According to WC, PtCo3Sn2Si2 [Pm] has a calculated band gap of 0.00 eV. At the GW (G0W0@PBE) level, Mg2SrN2 [P4mm, tetragonal] (-1% uniaxial strain along [100]) shows a calculated band gap of 1.92 eV. According to HSE06, CuAu-ordered GaAs0.5Sb0.5 [P-4m2, tetragonal] has a calculated band gap of 0.25 eV. In the lab, GaAs0.5Sb0.5 (alloy, F-43m) shows a band gap of 0.81 eV. At the PBE level, edgarbaileyite (Hg6Si2O7) shows a calculated band gap of 1.51 eV. According to HSE06@PBE, LiNaSiH6 [F-43m, cubic] (+1% uniaxial strain along [111]) has a calculated band gap of 2.49 eV. At the PBE level, In4TeSe2S [Cm, monoclinic] shows a calculated band gap of 0.37 eV. According to PBE0@PBE, SnGe2Si3N8 [C2] has a calculated band gap of 4.50 eV. According to HSE06, SnTiSe4 [P3m1, trigonal] (remark: doubtful: the step to a band edge, which was taken from another method's bands, may not hold here) has a calculated band gap of 0.55 eV. According to GW (G0W0@PBE), TaTl3Se4 [I-43m, cubic] has a calculated band gap of 2.95 eV. At the r2SCAN level, SnZr2O3 [P-6m2, hexagonal] (on the lattice of Zr2PbO3) shows a calculated band gap of 0.00 eV. At the HSE06@PBE level, GaAlN2 [P3m1] (+1% biaxial strain in the (0001) plane) shows a calculated band gap of 4.10 eV. According to PBEsol, LuCl3 [P63/m, hexagonal] has a calculated band gap of 3.75 eV. At the PBEsol level, ordered W0.75Mo0.25O3 [P4mm, tetragonal] (at 8 GPa) shows a calculated band gap of 0.33 eV. At the HSEsol level, ZnKAs [P63/mmc, hexagonal] shows a calculated band gap of 1.15 eV. According to HSE06@PBE, NbTaNa2O6 [Pmm2, orthorhombic] has a calculated band gap of 3.82 eV. At the HSE06+D3(BJ) level, t-Te (-1.5% biaxial strain in the (10-10) plane) (remark: doubtful: the step to a band edge, which was taken from another method's bands, may not hold here) shows a calculated band gap of 0.73 eV. When unstrained Te (P3121) is measured, the band gap is 0.33 eV (0 K). At the LDA level, Ag3CuCl2Br2 [R-3m] (at 1 GPa) shows a calculated band gap of 0.39 eV. At the GW (G0W0@PBE) level, wolframite NbInO4 shows a calculated band gap of 4.70 eV. At the AM05 level, Fe2RuBiO6 [R3, rhombohedral] (+1% biaxial strain in the (0001) plane) shows a calculated band gap of 0.00 eV. At the PBE level, InAl6PAs6 [Imm2] shows a calculated band gap of 1.29 eV. According to PBE+D3(BJ), beta-Si3N4 [P63/m, hexagonal] (started as P63) has a calculated band gap of 4.12 eV. Experiment gives Si3N4 (amorphous) a band gap of 5.0 eV (298 K). According to PBEsol, Zn2HgMgO4 [P3m1, trigonal] has a calculated band gap of 0.00 eV. At the GW (G0W0@PBE) level, cubic AlLaO3 [Pm-3m, cubic] (+1% biaxial strain in the (111) plane) shows a calculated band gap of 4.72 eV. Experiment gives unstrained AlLaO3 (R-3c) a band gap of 5.6 eV (single crystal, optical measurement). At the HSE06@PBE level, LaK3Br6 [Fm-3m, cubic] shows a calculated band gap of 4.85 eV.